- tetradymite-type Bi2Se2Te: PBE+D3(BJ) volume 29.9 Å³/atom [expt.: volume = 29.43 Å³/atom (diffraction)]
- Sn2CGe [#31], nitrogen atom occupying a carbon lattice site (N_C), 1 out of 8: r2SCAN density of states within about 0.4 eV of the Fermi level 0.130 states/eV per atom
- NbTaNa2O6 [#83]: PBE lattice constant a 5.544 Å, lattice constant c 3.986 Å, density 5.638 g/cm³, mean distance to the nearest neighbour 2.104 Å, mean distance from Na to its 12 nearest neighbours 2.796 Å
- Sb2O2BrI [#99], two-dimensional structure, 2-layer-thick film: RPBE+D3 hole mass (harmonic mean over directions) 0.453 m_e
- Ge3Si3N8 [#5], neutral vacant silicon site (Vac_Si) (site 2 of 2), supercell size: 28 atoms, reference: pure elements: PBEsol formation energy 10.53 eV
- SnGe3Se2Te2 [#160]: rev-vdW-DF2 lattice constant a 4.158 Å, lattice constant c 42.38 Å
- AlGaPSb [#160]: PET-MAD-S 1.6 (machine-learned potential) (remark: without LO-TO splitting) highest zone-center phonon 380 cm-1
- SrTe, (001) film, about 13 Å thick: HSE06@PBE calculated band gap 2.68 eV
- RbCs5Cl6 [#164], neutral vacant chlorine site (Vac_Cl) (site 1 of 3), supercell size: 36 atoms: PBEsol (remark: doubtful) net spin moment of the cell 0.997 μB
- Pd4Co2Si3 [Amm2], (010) surface, 20.6 Å film: PBE work function 4.61 eV
- VTiGe2Si2 [#22]: MS2 density of states within about 0.4 eV of the Fermi level 0.365 states/eV per atom
- PbSiC2 [#156], gallium atom occupying a silicon lattice site (Ga_Si) (site 1 of 3), 11.1% Ga substitution: PBEsol lattice constant a 3.400 Å, lattice constant c 16.95 Å, mean distance from the doped site to its 4 nearest neighbours 2.135 Å, change in volume per atom 0.885 %